Calculated properties

Compound	Space group	Case	Functional	Remark	Result	expt.
Zn2STe	P3m1, No. 156	-2.25% biaxial strain parallel to (11-20)	LDA	without LO-TO splitting	highest Γ-point phonon frequency 328 cm^-1	-
Si2CGe	Cm	-	PBEsol	-	formation energy per atom 0.19 eV atom⁻¹	-
ScGaAl2N4	P4/mmm, No. 123	-	SevenNet-0 (machine-learned potential)	-	formation energy per atom -1.06 eV atom⁻¹	-
Sn4AsF4Cl	Cm, No. 8	+3% biaxial strain parallel to (010)	rev-vdW-DF2	-	d_max from Sn to its first coordination shell 2.961 angstrom; relative change in the (010) interplanar spacing -1.480 %	-
Au	Fm-3m	-	LDA	-	mean atomic volume 16.7 Å³/atom	volume 16.96 Å³/atom (diffraction)
In2PAs	Pmn21	+0.75% shear strain between [010] and [001]	LDA	-	calculated VBM–CBM gap 0.00 eV	-
PbCdSe2	Cm, No. 8	lattice parameters set to PbCdS2 values	AM05	-	calculated VBM–CBM gap 0.73 eV	-
Ge5Si	Imm2, No. 44	-	GFN1-xTB (tight binding)	-	mean atomic volume 23.9 Å³/atom	-